At the PBE level, Mo2Cr2CN3 (P3m1) (+1.5% biaxial strain in the (10-10) plane) (remark: doubtful) shows an average DOS within approximately ±0.2 eV of the Fermi level of 0.513 states/eV per atom, a strain energy per atom of 9.630 meV atom⁻¹ and a ⟨σ_∥⟩ (tension positive) of 10.95 GPa.
At the PBEsol level, half-Heusler TiPtSn (F-43m) (-3% biaxial strain in the (001) plane) shows an ε(0) of 24.9.
According to PET-MAD-S 1.6 (machine-learned potential), Ga₂InP₂As (Imm2) ([100] axis strained uniaxially by -0.8%) has a cell volume per atom of 22.7 Å³/atom.
According to r2SCAN+rVV10, Ga₅AlN₆ (R3) has a calculated direct band gap of 2.720 eV.
According to PBEsol, YHfNO₂ (Pmma) has an E_form of -2.67 eV per atom.
At the r²SCAN level, NbW₂CN₂ (P3m1) shows an E_form of -0.19 eV per atom.
According to PBEsol, Y₂GeSiO₇ (Cm) has a mass density of 4.377 g/cm3, a mean nearest-neighbour distance of 1.783 Å, a unit cell dimension b of 9.042 Å, a unit-cell parameter c of 4.846 Å and a mean bond length between the Y site and its 6 nearest neighbours of 2.260 Å.
At the PBE0@PBE level, spinel sodium molybdate (-1.5% (111) biaxial strain) shows a calculated E_g of 6.92 eV. Measurements on unstrained Na2MoO4 (Fd-3m) find an optical gap of 4.57 eV (absorption edge from [F(R)hv]^2 plot, UV-Vis diffuse reflectance).
According to PBE, Al₄P₂AsSb (Cm) ([010] axis strained uniaxially by +3%) has a cell volume per atom of 24.0 Å³/atom.
According to AM05, Ga₅P₄As (R3m) has a hole effective mass (harmonic mean over directions) of 0.192 m₀.
According to PBE0@PBE, Ga4TeSe3 (P3m1) (-1.2% uniaxial strain along [11-20]) has a calculated E_g of 1.96 eV.
According to MACE-MPA-0+D3(BJ) (machine-learned potential), Ga₃Al₃As₅Sb (Cm) has an isotropic shear modulus μ (Hill approximation) of 32.47 GPa, an E_VRH of 85.08 GPa, a ν_VRH of 0.310, an empirically estimated Vickers hardness of 4.903 GPa, a longitudinal sound velocity v_l (polycrystalline) of 5.064 km s⁻¹ and an aggregate shear-wave velocity V_S of 2.657 km s⁻¹.
According to revPBE, a sheet of P (+1.6% biaxial strain in its plane) has a strain energy per atom of 4.464 meV atom⁻¹ and an average in-plane stress (tensile positive) of 1.108 N/m.
According to PBE, Mg4IBr7 (Cm) has a calculated direct band gap of 2.878 eV.
At the GFN1-xTB (tight binding) level, SiGe (P3m1) (+2% (0001) biaxial strain) (remark: without LO-TO splitting) shows an ω_max(Γ) of 399 cm⁻¹. Experiment gives Si0.5Ge0.5 (diamond-type random alloy, Fd-3m) a highest zone-centre phonon of 490 cm⁻¹ (film, 300 K, Raman scattering).
At the PBE level, CaAgP (P6̄2m) ([0001] axis strained uniaxially by +1%) shows a strain energy per atom of 0.574 meV atom⁻¹ and a uniaxial stress (+ tensile, − compressive) of 1.009 GPa.
According to rev-vdW-DF2, PtWTe₄ (P2/m) has a calculated E_g of 0.00 eV.
At the PBE level, SnGeSi2O8 (Immm) shows a cell volume per atom of 9.7 Å³/atom.
According to PBE, β-NaFeO2-type lithium thioindate (+2.25% [100]/[010] shear strain) has a lowest Γ-point phonon frequency excluding acoustic modes (imaginary reported as negative) of 55.50 cm⁻¹.
At the r²SCAN level, cubic perovskite cesium cadmium fluoride (Pm3̄m) shows a B_0 of 66 GPa. As measured, it has a bulk modulus of 63.31 GPa (cubic perovskite, 298 K, adiabatic, from single-crystal elastic constants, ultrasonic pulse).
At the PET-OMat-S (machine-learned potential) level, Li₃Co₂NiO₆ (C2/m) shows an isotropic shear modulus μ (Hill approximation) of 63.08 GPa, an E_VRH of 161.4 GPa, a ν_VRH of 0.279, a longitudinal sound velocity v_l (polycrystalline) of 6.510 km s⁻¹, an aggregate shear-wave velocity V_S of 3.605 km s⁻¹ and an elastic Debye temperature θ_D of 589.0 K.
At the r²SCAN level, an atomically thin sheet of Nb₂MoReSeS₇ (biaxial strain ε_∥ = +1.5%) shows a calculated E_g of 0.00 eV.
At the PBEsol level, double perovskite barium zinc tungstate ([110] axis strained uniaxially by +1.2%) (remark: doubtful) shows a hole effective mass (harmonic mean over directions) of 0.780 m₀.
According to HSE03, an atomically thin sheet of GaSbSeTe₂ (remark: doubtful) has an ionisation energy of 4.91 eV.